First-principles data

formula, symmetry, case, functional, remark, atomic volume [Å^3/atom], measured
CoCr2O4, "F-43m, cubic", -, DFT (PBE), -, 10.5, CoCr2O4 (Fd-3m): volume = 10.34 Å³/atom (diffraction)
LuScO3, "C2/m, monoclinic", -, WC, -, 12.9, -
Ti2PtPdSi4, "Pm, monoclinic", uniaxially strained by -1% along [010], PET-MAD-S 1.6 (machine-learned potential), -, 14.9, -
Sc, "Fm-3m, cubic", -, PET-OMat-S (machine-learned potential), -, 24.7, volume = 23.41 Å³/atom (diffraction)
cubic SrTiO3, Pm-3m, +1% biaxial strain in the (110) plane, PET-OMat-S (machine-learned potential), -, 12.4, unstrained SrTiO3 (Pm-3m): volume = 11.85 Å³/atom (diffraction)
GeSc2Se2Te2, "R3m, rhombohedral", -, rVV10, -, 27.2, -
Ga2InAl2N5, "R3m, rhombohedral", biaxially strained by -1% in the (0001) plane, DFT-LDA, -, 9.2, -
BaCuRuAs2, "I-4m2, tetragonal", uniaxially strained by +3% along [001], DFT (r2SCAN), -, 21.6, -
CdInAlO4, "Imma, orthorhombic", biaxially strained by +1.5% in the (001) plane, DFT (PBE), -, 12.7, -
Ba3Al2Si2, "Immm, orthorhombic", biaxially strained by +1% in the (001) plane, PET-OMAD-S (machine-learned potential), -, 30.6, unstrained Ba3Al2Si2 (Immm): volume = 29.86 Å³/atom (diffraction)
SrMnPt, Imma, -, DFT (PBEsol), not the ground state, 19.6, -
Co5Cu3, "Fmm2, orthorhombic", -, MEAM (force field), -, 11.5, -